Simulation summary

Within TPSS, Ta2GeTe (Imm2) (+3% biaxial strain in the (010) plane) is found to have a calculated energy gap of 0.00 eV. tetragonal SrAgSF (No. 129) (uniaxial strain ε = -3.6% along [001]) was studied in HSE06@PBE, where its calculated energy gap equals 2.40 eV. Within LDA, rhombohedral HfVCSi (No. 160) is found to have a calculated energy gap of 0.00 eV. NaLiSe2 (P-3m1) was studied in r2SCAN, where its calculated energy gap equals 0.69 eV. As measured, WTe2 (1T' monolayer, Pmn21) has a band gap of 0.06 eV (monolayer, film, doped, ARPES). orthorhombic WTe₂ (uniaxial strain ε = +2% along [010]) was studied in PBE, where its calculated energy gap equals 0.00 eV. Within HSE06@PBE, trigonal ordered Cd₀.₅Zn₀.₅S (No. 156) ((101̄0) plane strained biaxially by +3%, remaining dimensions unchanged) is found to have a calculated energy gap of 2.07 eV. cubic CaHfO₃ (P = 3 GPa) was studied in HSE06@PBE, where its calculated energy gap equals 5.61 eV. Experimentally, SnO (P4/nmm) has a band gap of 0.7 eV. Within r2SCAN+rVV10, hexagonal SnO (No. 186) is found to have a calculated energy gap of 1.14 eV. monoclinic Tl₂CO₃ (No. 12) ((010) plane strained biaxially by +4.5%, remaining dimensions unchanged) was studied in PBEsol, where its calculated energy gap equals 2.37 eV. Pb4Ge5C (R3m) (on the lattice of Sn4Ge5C) was studied in PBEsol, where its calculated energy gap equals 0.00 eV. NbWC (P3m1) (+1% uniaxial strain along [11-20]) was studied in PBE, where its calculated energy gap equals 0.00 eV. Experiment gives Mg0.5Zn0.5O (alloy) a band gap of 4.5 eV (film). Within HSE06+D3(BJ)-ATM, trigonal ordered Mg₀.₅Zn₀.₅O (No. 156) (P = 5 GPa) is found to have a calculated energy gap of 3.54 eV.